| Crystal | Symmetry | Case | Functional | Remark | Result | experimental value |
|---|---|---|---|---|---|---|
| N1 Sc2 Sn1 | P63/mmc | - | r2SCAN+rVV10 | with spin-orbit coupling | ΔE vs. competing phases 31 meV atom⁻¹ | - |
| Ge1 Ti1 | Pnma | - | r2SCAN | - | crystal density 6.28 g/cm³; ΔE vs. competing phases 35 meV atom⁻¹; E_coh 4.91 eV atom⁻¹; DOS(E_F) 0.22 per eV per atom | Ge1 Ti1 (orthorhombic, Pmm2): density 5.86 g/cm³ |
| Au2 Se2 Sr1 | I41/amd | - | r2SCAN+rVV10 | - | magnetic moment 0.0 μB/atom | - |
| S3 Ti1 V1 | P21/m | - | r2SCAN | - | G 47 GPa; Young's modulus 115 GPa | - |
| CuAu-type NiPt | - | double counting: fixed, kelvin: 600 | r2SCAN+DMFT at 600 K with a fixed double counting, paramagnetic | - | DMFT gap in the paramagnetic phase 0.0 eV | Pt0.5Ni0.5 (alloy, disordered fcc, Fm-3m): band gap 0 eV (a metal, no gap) |
| Bi6 O12 Te1 | R-3 | - | r2SCAN | - | B_0 70 GPa | - |
| Au3 Ga2 Mg1 | P-3m1 | - | r2SCAN | - | E_f -0.2 eV atom⁻¹ | - |
| Na2 O7 Si2 Zn2 | Ama2 | (1 0 0) face | r2SCAN | - | IP 5.7 eV | - |
| Fe7 O16 Si4 | P21/c | - | PBEsol+DMFT at 600 K, paramagnetic | - | maximum root-mean-square z component of the instantaneous local moment in DMFT 4.80 μ_B; maximum persistent local moment μ_loc (one Cartesian component, paramagnetic DMFT) 4.78 μ_B | - |
| Be1 Ge2 N4 Zn1 | Pc | - | r2SCAN | - | volume 10 Å³/atom | - |
| Cu3 O6 V1 | Cmc21 | - | r2SCAN+DMFT at 600 K, paramagnetic | - | maximum root-mean-square z component of the instantaneous local moment in DMFT 0.94 μ_B; maximum persistent local moment μ_loc (one Cartesian component, paramagnetic DMFT) 0.80 μ_B | - |
| Hf2 N3 Y1 | P-3m1 | - | the RPA on the bulk modulus (on r2SCAN's orbitals) | - | bulk modulus in the random-phase approximation 244.7 GPa | - |
| LiGdMo2O8 (lithium gadolinium molybdate) | P2/c | - | r2SCAN+U | - | G 35 GPa; Young's modulus 92 GPa | - |
| Li6Si2O7 (lithium pyrosilicate) | P-421m | - | diffusion Monte Carlo on cohesion (with LDA's fixed nodes, against r2SCAN) | - | diffusion Monte Carlo correction to the cohesive energy 0.03 eV atom⁻¹ | - |
| Al1 Fe3 Sc2 | P63/mmc | (11-22) face | r2SCAN | - | vacuum work function 3.7 eV | - |
| Al1 Fe8 Ta2 Ti1 | P3m1 | (01-11) face | r2SCAN | - | γ_surf 2.6 J m-2 | - |
| Al1 In3 P4 | I-42m | - | r2SCAN+rVV10 | - | E_f -0.4 eV atom⁻¹ | - |
| Cd2 Mg1 S3 | Imm2 | - | r2SCAN+rVV10 | - | volume 24 Å³/atom | - |
| orthorhombic magnesium silicon nitride | Pna21 | - | r2SCAN+rVV10 | - | G 113 GPa; Young's modulus 283 GPa | shear modulus 113 GPa (powder), Young's modulus 281 GPa (ceramic) |
| Co2 Zn1 Zr2 | P4/mbm | (3 1 0) face | r2SCAN | - | γ_surf 1.8 J m-2 | - |
| Br1 H3 Li4 O3 | P21/m | - | HSE06 | - | calculated bandgap energy 6.2 eV | - |
| Nb2 O6 Sc1 | P21/c | - | r2SCAN | - | E_f -3.1 eV atom⁻¹ | - |
| AgVO2(TeO3) | Pbcm | - | r2SCAN+U | - | magnetic moment 0.0 μB/atom | - |
| Ruddlesden–Popper Sr4Ru3O10 | Cmce | - | r2SCAN | the magnetic order is undecided | magnetic moment 0.4 μB/atom | - |